First-principles data

Li4BaSb2 [R-3m]
functional: PET-OMAD-S (machine-learned potential)
remark: doubtful
isotropic average of the lattice thermal conductivity tensor at 300 K: 2.621 W/m·K
κ_L (⊥ c, 300 K): 2.940 W/m·K
c-axis lattice thermal conductivity at 300 K: 1.985 W/m·K
isotropic average of the lattice thermal conductivity tensor at 300 K in the absence of isotopic disorder: 2.646 W/m·K

zinc blende MgSe
functional: DFT (PBEsol)
isotropic average of the lattice thermal conductivity tensor at 300 K: 18.39 W/m·K
isotropic average of the lattice thermal conductivity tensor at 300 K in the absence of isotopic disorder: 19.68 W/m·K

alpha-GeTe [R3m], at 1.5 GPa
functional: r2SCAN meta-GGA
remark: doubtful
isotropic average of the lattice thermal conductivity tensor at 300 K: 4.081 W/m·K
κ_L (⊥ c, 300 K): 4.665 W/m·K
isotropic average of the lattice thermal conductivity tensor at 300 K in the absence of isotopic disorder: 4.205 W/m·K
expt.: GeTe (R3m) at ambient pressure: thermal conductivity 3 W/(m K) (300 K, lattice part), thermal conductivity 2.04 W/(m K) (lattice part)

Mg3HgTe4 [P-43m, #215]
functional: r2SCAN meta-GGA
remark: doubtful
isotropic average of the lattice thermal conductivity tensor at 300 K: 2.464 W/m·K
isotropic average of the lattice thermal conductivity tensor at 300 K in the absence of isotopic disorder: 2.512 W/m·K

ZnO [P4_2/mnm, #136]
functional: PET-OMat-S (machine-learned potential)
remark: doubtful
isotropic average of the lattice thermal conductivity tensor at 300 K: 24.61 W/m·K
κ_L (⊥ c, 300 K): 23.67 W/m·K
c-axis lattice thermal conductivity at 300 K: 26.49 W/m·K
isotropic average of the lattice thermal conductivity tensor at 300 K in the absence of isotopic disorder: 26.20 W/m·K
expt.: ZnO (P63mc): thermal conductivity 60 W/(m K) (300 K), thermal conductivity 54 W/(m K) (single crystal, along c, 300 K); ZnO (wurtzite, P63mc): thermal conductivity 60 W/(m K) (in the basal plane)

hexagonal LiO, ε_biax = -0.8% in the (0001) plane
functional: DFT (PBEsol)
remark: doubtful
isotropic average of the lattice thermal conductivity tensor at 300 K: 6.956 W/m·K
c-axis lattice thermal conductivity at 300 K: 5.550 W/m·K
isotropic average of the lattice thermal conductivity tensor at 300 K in the absence of isotopic disorder: 7.028 W/m·K

GaAlO3 [R3m, #160]
functional: PET-MAD-S 1.6+D3(BJ) (machine-learned potential)
isotropic average of the lattice thermal conductivity tensor at 300 K: 6.162 W/m·K
κ_L (⊥ c, 300 K): 7.206 W/m·K
c-axis lattice thermal conductivity at 300 K: 4.072 W/m·K
isotropic average of the lattice thermal conductivity tensor at 300 K in the absence of isotopic disorder: 6.179 W/m·K

In4P3Sb [R3m, #160]
functional: DFT (PBEsol)
remark: doubtful
isotropic average of the lattice thermal conductivity tensor at 300 K: 10.60 W/m·K
κ_L (⊥ c, 300 K): 12.61 W/m·K
c-axis lattice thermal conductivity at 300 K: 6.571 W/m·K
isotropic average of the lattice thermal conductivity tensor at 300 K in the absence of isotopic disorder: 10.64 W/m·K

LiMgBN2 [I-4m2]
functional: PET-OMAD-S (machine-learned potential)
isotropic average of the lattice thermal conductivity tensor at 300 K: 27.06 W/m·K
κ_L (⊥ c, 300 K): 30.25 W/m·K
c-axis lattice thermal conductivity at 300 K: 20.67 W/m·K
isotropic average of the lattice thermal conductivity tensor at 300 K in the absence of isotopic disorder: 27.75 W/m·K

GaAlN2 [P-4m2, #115], under 7.5 GPa
functional: PET-MAD-S 1.6+D3(BJ) (machine-learned potential)
isotropic average of the lattice thermal conductivity tensor at 300 K: 137.2 W/m·K
κ_L (⊥ c, 300 K): 156.2 W/m·K
c-axis lattice thermal conductivity at 300 K: 98.99 W/m·K
isotropic average of the lattice thermal conductivity tensor at 300 K in the absence of isotopic disorder: 150.0 W/m·K

fluorite-type SrF2, Pnma symmetry before optimization
functional: DFT (PBEsol)
remark: doubtful: a label or description may not fit the structure that was computed
isotropic average of the lattice thermal conductivity tensor at 300 K: 8.072 W/m·K
isotropic average of the lattice thermal conductivity tensor at 300 K in the absence of isotopic disorder: 8.083 W/m·K
expt.: thermal conductivity 8.5 W/(m K) (single crystal)

Mg3ZnO4 [Pm-3m, #221], under 5 GPa
functional: PET-OMat-S+D3(BJ) (machine-learned potential)
isotropic average of the lattice thermal conductivity tensor at 300 K: 27.62 W/m·K
isotropic average of the lattice thermal conductivity tensor at 300 K in the absence of isotopic disorder: 29.10 W/m·K

1T-HfSe2 [P-3m1], at 1 GPa
functional: PET-MAD-S 1.6+D3(BJ) (machine-learned potential)
isotropic average of the lattice thermal conductivity tensor at 300 K: 6.362 W/m·K
κ_L (⊥ c, 300 K): 8.263 W/m·K
c-axis lattice thermal conductivity at 300 K: 2.560 W/m·K
isotropic average of the lattice thermal conductivity tensor at 300 K in the absence of isotopic disorder: 6.422 W/m·K

Al5P4As [I-4m2], -3.6% uniaxial strain along [100]
functional: PET-OMAD-S (machine-learned potential)
isotropic average of the lattice thermal conductivity tensor at 300 K: 38.56 W/m·K
κ_L (⊥ c, 300 K): 44.52 W/m·K
isotropic average of the lattice thermal conductivity tensor at 300 K in the absence of isotopic disorder: 38.56 W/m·K

CaF2 [Fm-3m, #225]
functional: DFT (PBEsol)
isotropic average of the lattice thermal conductivity tensor at 300 K: 8.793 W/m·K
isotropic average of the lattice thermal conductivity tensor at 300 K in the absence of isotopic disorder: 8.832 W/m·K
expt.: thermal conductivity 9.71 W/(m K) (cubic, single crystal, 309 K)

Mg2HgZnTe4 [P3m1, #156]
functional: DFT (PBEsol)
remark: doubtful
isotropic average of the lattice thermal conductivity tensor at 300 K: 2.236 W/m·K
κ_L (⊥ c, 300 K): 2.714 W/m·K
c-axis lattice thermal conductivity at 300 K: 1.280 W/m·K
isotropic average of the lattice thermal conductivity tensor at 300 K in the absence of isotopic disorder: 2.272 W/m·K